Formula  Space group  System  Theory  Calculated Eg [eV]  experimental value
MgLa₂SiO₆  R3̄, No. 148  -  HSE  5.41  -
Ir₃Cu  R3̄m, No. 166  lattice parameters set to Ir₃Pt values  LDA  0.00  -
BaIn2S2Se2  Cccm  -  r2SCAN0  4.00  -
YSc₃Cu₄Si₄  C2/m, No. 12  -  r²SCAN  0.00  -
chalcopyrite MgSiAs2  I-42d  at 0.5 GPa  HSE  1.79  MgSiAs2 (I-42d) at ambient pressure: band gap 1.83 eV
MoCu₂  P6/mmm, No. 191  -  LDA  0.00  -
SrLaGa4  I-4m2  on the lattice of SrLaSi4  vdW-DF2  0.00  -
Rb₂BaThSe₄  P2/m, No. 10  -  optB86b-vdW  1.93  -